Computed values

Ge2HfRh3 [P6_3/mmc]
functional: r2SCAN meta-GGA
volume: 15 Å^3/atom

CuMg2Pd5 [Pbam]
functional: r2SCAN meta-GGA
volume: 15 Å^3/atom

Li4Fe5Ti2O12 [P21]
functional: r²SCAN+U
maximum on-site magnetic moment: 3.95 μB
magnetization: 0.00 T
min(E_non-FM) − E_FM: -39 meV per magnetic atom

HfNZr(10-11) [P3m1]
functional: RPBE
remark: on the ZrN side of (10−11), next to Hf and Zr, at a higher saddle than the lowest, with the bond at 1.84 Å
RPBE transition-state energy for N2 dissociation: -1.906 eV

CaSnSr [Pnma]
functional: HSE06 hybrid DFT
calculated minimum direct band gap: 0.68 eV
calculated E_g (with SOC): 0.64 eV

B2HfNi2(110) [I4/mmm], non-spin-polarized
functional: r2SCAN meta-GGA
surface energy: 2.9 J m⁻²

S2Sc4Si(130) [Cmcm]
functional: r²SCAN+rVV10
surface energy: 1.1 J m⁻²

Ag2ZnGeTeS3 [Cm]
functional: r2SCAN meta-GGA
ΔE_f: -0.4 eV atom⁻¹

Ag4ZnGa [Pnma], (100) surface
functional: RPBE
work function: 4.2 eV

Sc6Cd5Al [Cmmm]
functional: r2SCAN meta-GGA
magnetization M: 0.0 μB per atom

Ag2HgSe2SnTe2 [C2]
functional: the study of doping limits (r²SCAN+rVV10, against HSE06's band edges)
VBM-referenced Fermi energy at the hole-doping limit: 0.20 eV
n-type doping limit below the conduction band minimum: -0.03 eV

Bi2S [P-3m1]
functional: r²SCAN+rVV10
K_0: 38 GPa

Al5RhSc [P4/mmm]
functional: r2SCAN meta-GGA
E_form of the lowest-energy stoichiometric antisite pair: 1.92 eV

Cd2Te3Zn [Cc]
functional: r²SCAN+rVV10
magnetization M: 0.0 μB per atom

BiScTe3 [R3m]
functional: r²SCAN+D4
calculated band-gap energy: 1.1 eV

rutile O2Sn
functional: r2SCAN meta-GGA
volume: 12 Å^3/atom
lab value: volume = 11.92 Å³/atom (diffraction)

Bi5La3Ti [P6_3/mcm]
functional: r²SCAN+rVV10
rigidity modulus: 33 GPa
Young's modulus (Y): 83 GPa

BaNi2Ge [Pmmn]
functional: r2SCAN meta-GGA
K_0: 66 GPa

half-Heusler AsIrZr [F-43m]
functional: r2SCAN meta-GGA
volume: 19 Å^3/atom

Li3LaSb2 [P-3m1]
functional: r2SCAN meta-GGA
volume: 23 Å^3/atom

B2Nb3 [P4/mbm]
functional: r2SCAN meta-GGA
crystal elongation from the Wulff construction: 1
flatness of the crystal's equilibrium form: 1.04
relative area of the most exposed facet family in the Wulff construction: 36.4 %
Wulff-averaged surface energy: 3.13 J m⁻²
nanoparticle formation energy (size 5 nm): -0.404 eV atom⁻¹
sphericity Ψ of the equilibrium particle shape: 0.96

GaMg3 [Pm-3m]
functional: r2SCAN meta-GGA
theoretical density: 2.95 g/cm^3
formation energy with respect to competing phases: 45 meV per atom
cohesion energy: 2.07 eV atom⁻¹
density of states at the Fermi level: 0.37 per eV per atom

ZrNbO4F [P2221]
functional: r²SCAN+rVV10
ΔE_f: -3.4 eV atom⁻¹

As2Er3Te(10-12) [P-3m1]
functional: r²SCAN+rVV10
surface energy: 0.9 J m⁻²